First-principles data

crystal  symmetry  system  functional  remark  theoretical band gap Eg [eV]  experiment
matlockite-type BaFCl  -  -  WC  -  5.31  -
15R-carborundum  R3m  (0001) plane strained biaxially by +0.5%  hybrid DFT (HSE06)  -  2.88  unstrained SiC (15R, R3m): band gap = 2.95 eV (300 K, exciton energy gap, binding energy not added)
ordered Sn0.25Ge0.75O2  C2/m  uniaxial ε_[001] = +1%, ε⊥ = 0  DFT-PBEsol  -  1.44  -
silicon dioxide  Pna21  -  GLLB-SC  -  9.93  SiO2 (quartz, P3121): band gap = 9.0 eV (approximate)
Hf2 Se6 Ta1  P-3m1  -  LDA (VWN)  -  0.00  -
Fe1 Zr2  I4/mcm  under uniaxial strain of +1% in the [100] direction  DFT-PBEsol  -  0.00  unstrained Fe1 Zr2 (I4/mcm): band gap = 0 eV (a metal, no gap)
SrAgSF  P4/nmm  -1.2% uniaxial strain along [001]  WC  -  1.21  -
Mo3 Se1 Te7 W1  P3m1  under uniaxial strain of +3% in the [11-20] direction  HSE06@PBE  -  0.81  -
half-Heusler titanium cobalt antimonide  F-43m  (111) plane strained biaxially by -1%  LAK  -  1.24  -
iridium  Fd-3m  -  optB88-vdW  -  0.00  Ir (fcc, Fm-3m): band gap = 0 eV (a metal, no gap)
Ti3Co3Ge2Si  P-6  +2% biaxial strain in the (0001) plane, other dimensions held  DFT-PBE  -  0.00  -
AlBN2  P3m1  -  r²SCANh  -  5.60  -
Al1 Ga5 N6  P3m1  (0001) plane strained biaxially by -1.2%  HSE06@PBE  -  3.54  -
S4 Se3 Zn7  R3m  +1.6% biaxial strain parallel to (0001), zero out-of-plane strain  DFT (r2SCAN)  -  1.92  -
ordered Mg0.5Zn0.5Te  Cm  -  HSE06@PBE  -  2.40  -
PtNiAl2  Pmn21  -  rSCAN  -  0.00  -
Cu1 La2 Ru1 Sb4  P-4m2  +1% biaxial strain parallel to (100), zero out-of-plane strain  DFT-PBEsol  -  0.00  -
Se4 Ta1 V1  P-6m2  (0001) plane strained biaxially by -3%  DFT (r2SCAN)  -  0.00  -
Cu1 In3 Ni2  Cmmm  lattice fixed to that of Ni2AuIn3  rSCAN  -  0.00  -
La1 O6 Pb2 Ta1  C2/m  (001) plane strained biaxially by +2.4%  HSE06@PBE  -  2.85  -
Ag2 Cu1 Sn1  P3m1  at p = 2.5 GPa  vdW-DF-C09  -  0.00  -
K1 O6 Sc1 Ti2  Amm2  lattice fixed to that of KScZr2O6  r²SCAN+rVV10  -  2.73  -
ordered InSe0.5S0.5  P-6m2  -  PBE+D3  -  0.52  -
rutile germanium oxide  -  at p = 4 GPa  GW (G₀W₀@PBE)  -  4.32  GeO2 (rutile, P42/mnm) at ambient pressure: band gap = 4.68 eV (10 K, optical absorption)
ordered Sn0.25Si0.75O2  C2/m  at p = 9 GPa  MS2  -  4.30  -
L12 FePd3  Pm-3m  (110) plane strained biaxially by +0.8%  DFT-PBE  -  0.00  unstrained FePd3 (Pm-3m): band gap = 0 eV (a metal, no gap)
HfTiO4  Cm  -  DFT (r2SCAN)  -  3.51  HfTiO4 (orthorhombic, Pbcn): optical gap = 3.42 eV (film, annealed, indirect allowed transition, XPS Hf:Ti 0.38:0.62, optical absorption)
Al1 La2 O6 Y1  R-3  lattice fixed to that of La2ScAlO6  DFT-PBEsol  -  4.55  -
CaMg2Sb2  P-3m1  on the lattice of CaMg2Bi2  DFT (r2SCAN)  -  1.22  -
O6 Pb1 Sn1 Sr2  C2/m  (001) plane strained biaxially by +4.5%  rev-vdW-DF2  -  0.59  -
C5 Ge3 Si4 Sn4  Pm  (100) plane strained biaxially by -2.25%  DFT (LDA)  -  0.00  -
Bi2 Fe1 O6 Sc1  R3  -  hybrid DFT (HSE06)  not the ground state  3.49  -